Simulation summary

crystal & symmetry & system & method & volume [Å3/atom] & experiment \\
\hline
CaZrPt2Sn & I-4m2, no. 119 & - & r²SCAN+SOC & 22.0 & - \\
SrNi2As2 & P-3m1, no. 164 & - & TM & 18.8 & - \\
CoI3 & R-3 & - & vdW-DF-cx & 29.7 & - \\
zinc-blende BeS & - & - & r2SCAN & 14.4 & - \\
Al2In2PAsSb2 & Cm, no. 8 & - & r2SCAN & 28.0 & - \\
Au4SnGe3As4 & P1, no. 1 & - & r2SCAN & 22.6 & - \\
rhombohedral LaGaO3 & - & uniaxial [1-100] strain of +1.2% & PBEsol & 11.7 & unstrained LaGaO3 (R-3c): volume = 11.91 Å³/atom (diffraction) \\
ordered Hg0.2Zn0.8S & I-4, no. 82 & (001) biaxial strain, ε = -0.8% & PBEsol & 20.1 & - \\
BeZn2CdTe4 & P-42m, no. 111 & - & SCAN & 28.0 & - \\
Co2SbAsS2 & P21 & - & PET-OMat-S+D3(BJ) (machine-learned potential) & 15.1 & - \\
NaPd2H & Fd-3m & - & MACE-MPA-0 (machine-learned potential) & 16.4 & - \\
FrCs3Cl4 & Cmmm, no. 65 & - & HSE06 & 44.4 & - \\
Zn2WO4 & C2/c, no. 15 & - & r2SCAN & 13.4 & - \\
ordered Al0.5Ga0.5N & P4/mmm, no. 123 & - & r2SCAN & 8.9 & - \\
GeSi5C6 & Pmm2, no. 25 & - & PBEsol & 10.6 & - \\
HfNb2WP4 & Pmm2 & - & r2SCAN & 16.0 & - \\
Ta2WRu & Fm-3m, no. 225 & - & LDA+SOC & 15.7 & - \\
Ag2Zn & I4/mmm & +2.4% biaxial strain in the (100) plane & PBEsol & 15.9 & - \\
MgBeHg2S4 & I-42m, no. 121 & - & HISS & 21.4 & - \\
NaIn2Cl3 & C2/m & - & PBEsol & 27.6 & - \\
LuVO4 & Cmcm, no. 63 & - & PBEsol & 14.2 & LuVO4 (I41/amd): volume = 12.80 Å³/atom (298 K, diffraction) \\
Li2PbO3 & C2/c, no. 15 & - & r2SCAN & 12.6 & - \\
BaCaZn2Cd2 & P-3m1, no. 164 & - & PET-OMat-S (machine-learned potential) & 28.1 & - \\
YV2Ge2 & I4/mmm, no. 139 & - & OFR2 & 17.0 & - \\